SmNi2P2 in Fmmm, #69, (001) in-plane biaxial strain of +2% | SevenNet-l3i5 (machine-learned potential) | V/N: 15 Å³/atom
KY2NbO6 in R3 | r2SCAN | V/N: 15 Å³/atom
BeZn4S5 in R3m, #160 | PBEsol | bulk modulus B: 82 GPa
TiCu3 in P63/mmc, #194, at the lattice parameters of TiRh3 | r2SCAN+SOC | D(E) averaged from about 0.2 eV below to about 0.2 eV above EF: 0.985 states/eV per atom
BaTiO3 in R-3, #148 | r2SCAN | V/N: 14 Å³/atom; vs expt.: BaTiO3 (R3m): volume 12.83 Å³/atom (diffraction)
hexagonal K3Sb | r2SCAN | V/N: 43 Å³/atom; vs expt.: volume 42.02 Å³/atom (diffraction)
AgCuIn in I4mm, #107, (100) in-plane biaxial strain of -4.5% | r2SCAN | c: 8.977 angstrom | calculated density: 9.467 g/cm^3 | average nearest-neighbor distance ⟨dNN⟩: 2.757 angstrom | shortest In nearest-neighbour distance: 2.792 angstrom | longest center-to-vertex distance in the In coordination polyhedron: 3.575 angstrom | strain perpendicular to the (100) plane: 9.114 %
InSi in Cmcm, #63 | r2SCAN | calculated density: 5.354 g/cm^3 | average nearest-neighbor distance ⟨dNN⟩: 2.590 angstrom | length of lattice vector a: 5.433 angstrom | b: 8.706 angstrom | c: 3.749 angstrom | ⟨dNN⟩ (In site, 6-fold coordination): 3.008 angstrom
HfTa3Ti6Ir2 in R3m | MACE-MPA-0 (machine-learned potential) | bulk modulus B: 146 GPa
Zr4CdGa in I422, #97 | PBEsol | E_form: -0.2 eV/atom
NaAgF2 in P21/m, #11, uniaxial [100] strain of -1% | PBEsol | E_strain: 0.219 meV atom⁻¹ | uniaxial normal stress (compression negative): -0.544 GPa
In2TeS4 in C2/m, #12, (001) in-plane biaxial strain of -2.25% | r2SCAN+D3(BJ) | lowest zone-center optical phonon frequency (negative if imaginary): -30.86 cm⁻¹